HfSeTe (P3m1), two-dimensional structure, layer count 3 by PBE+D3(BJ) -> density of states within about 0.2 eV of the Fermi energy 0.215 states/eV per atom
Al3As5Ga3Sb (P3m1), selenium substitutional on arsenic (Se_As) (site 3 of 5), sublattice concentration 1/15 by PBEsol0 -> theoretical largest spacing between adjacent energy levels near the Fermi level 0.336 eV, theoretical highest occupied to lowest unoccupied eigenvalue gap 0.000 eV
(110)-oriented BrCs2I surface (P4/mmm), 9.3 Å thick film by DFT (PBEsol) -> E_vac − E_CBM 1.45 eV
(11-20)-oriented AlInMgO4 surface (R3m), 8.2 Å thick film by DFT (PBE) -> ionization potential (IP) 5.61 eV
orthorhombic KNbO3, tungsten substitutional on niobium (W_Nb), 25% W doping, -1% biaxial strain in the (100) plane by hybrid DFT (HSE06) -> theoretical largest spacing between adjacent energy levels near the Fermi level 2.472 eV, theoretical highest occupied to lowest unoccupied eigenvalue gap 0.000 eV
S4SnZr, two-dimensional structure by hybrid DFT (HSE06) -> theoretical bandgap energy 1.10 eV
MoSSe, phosphorus substitutional on sulfur (P_S) in a sheet, with 8.33% phosphorus by DFT (PBE) -> geometric thickness (center to center of the outermost atoms) 3.378 Å, doped-site bond distance d_avg, averaged over the 3 nearest neighbours 2.397 Å, change in the in-plane area per atom 0.571 %
ClHfIP2Zr, two-dimensional structure by WC (remark: doubtful: it includes the strain energy of another functional's geometry) -> enthalpy of mixing from the two-dimensional end members HfZrP2Cl2 and HfZrP2I2 of the same structure type 0.819 meV per atom
(110)-oriented zinc-blende SZn surface (F-43m), 9.5 Å thick film by PBEsol+D3 -> theoretical minimum direct energy gap 2.384 eV [measured: bulk SZn (zincblende, F-43m): band gap 3.54 eV (300 K, direct)]
vacancy-ordered double perovskite Cl6Rb2Sn, neutral tin vacancy (V_Sn), 36-atom supercell, referenced to the pure elements by DFT (PBEsol) (remark: doubtful: the run may have ended in a false, metastable or unconverged electronic or spin state) -> formation enthalpy 8.51 eV
beta-NNb2, neutral niobium vacancy (V_Nb), N-rich environment, 27 atoms per supercell by DFT (PBEsol) -> formation enthalpy 1.59 eV
As3Ga4Sb (P-43m) by DFT (PBE) -> formation energy from the elements -0.28 eV/atom
CdHgSSe (P3m1) by DFT (r2SCAN) -> theoretical minimum direct energy gap 0.217 eV
(010)-oriented CoGeNiSi surface (Pmn21), 15.8 Å thick film by DFT (PBEsol) -> vacuum work function 4.78 eV
In2O3 (P3121) by MACE-MPA-0 (machine-learned potential) -> volume 12.7 A^3/atom [measured: In2O3 (R-3c): volume 12.61 Å³/atom (diffraction)]
Hf2TiC3 (Cmmm), (010) surface, 20.3 Å film by r2SCAN+rVV10 -> vacuum work function 4.37 eV
Ga2Al3Sb5 (C2), (100) surface, 14.5 Å film by DFT (PBEsol) -> mean nearest-neighbour distance 2.666 Å, separation of the film's two opposite outermost atomic planes 13.36 Å, smallest interatomic separation 2.623 Å
O8TiV3 (P2/m) by DFT (PBEsol) -> formation energy from the elements -2.62 eV/atom
AsIn2Sb (P3m1), neutral arsenic antisite on the antimony site (As_Sb), 36-atom supercell, referenced to the pure elements by MACE-MPA-0+D3(BJ) (machine-learned potential) -> formation enthalpy -0.32 eV
In3Ni2, (0001) slab, approximately 11 Å thick by rVV10 -> density of states within about 0.2 eV of the Fermi energy 0.494 states/eV per atom
Ag3NbS4 (P-43m) by SCAN -> volume 27.3 A^3/atom
(11-20)-oriented α-NiS surface, 5.1 Å thick film by DFT (r2SCAN) -> vacuum work function 5.24 eV
(11-20)-oriented AsGaInN surface (P3m1), 5.6 Å thick film by DFT (LDA) -> E_vac − E_CBM 4.91 eV
InAlB2P4 (R3m), neutral In vacancy, 32-atom cell, from the pure elements by DFT (r2SCAN) -> formation enthalpy 0.27 eV
(0001)-oriented hexagonal close-packed Zr surface, 7.8 Å thick film by DFT (PBEsol) -> vacuum work function 3.69 eV [measured: Zr (P63/mmc): work function 4.05 eV (photoelectric measurement)]
(001)-oriented Al4Cu surface (I4/m), 3.9 Å thick film by DFT (PBE) -> vacuum work function 4.32 eV
NiPtSi2 (Pmc21), neutral platinum antisite on the nickel site (Pt_Ni), 32-atom supercell, referenced to the pure elements by r2SCAN+rVV10 -> formation enthalpy -0.30 eV
thenardite (Na2O4S) (Fddd) by DFT (PBE) -> lattice parameter along the a axis 5.942 Å, unit-cell edge length b 9.971 Å, c-axis lattice parameter 12.48 Å, density 2.553 g/cm³, mean nearest-neighbour distance 1.749 Å, smallest interatomic separation 1.502 Å [measured: a = 5.868, b = 9.829, c = 12.302 Å (diffraction, on the paper's own axes), density 2.664 g/cm³ (given as specific gravity)]
LaTe3, Sb substituting for Te (4-fold site) in a sheet, 1 in 24 by DFT (PBEsol) (remark: doubtful: a label or description may not fit the structure that was computed) -> doped-site bond distance d_avg, averaged over the 4 nearest neighbours 2.975 Å
PdPtS2Se2 (P-1) by MACE-MPA-0 (machine-learned potential) (remark: doubtful: it relaxed to a cell whose proportions differ from the given one's by over 8%) -> volume 24.7 A^3/atom
(111)-oriented Al3Ni surface (Pm-3m), 13.3 Å thick film by DFT (PBE) -> mean nearest-neighbour distance 2.608 Å, separation of the film's two opposite outermost atomic planes 11.15 Å, smallest interatomic separation 2.525 Å
HfO4Sn (Pmma) by DFT (r2SCAN) -> lattice parameter along the a axis 3.997 Å, unit-cell edge length b 6.457 Å, c-axis lattice parameter 9.448 Å, density 4.920 g/cm³, mean nearest-neighbour distance 1.973 Å, mean interatomic distance between hafnium and its 5 nearest neighbouring atoms 2.021 Å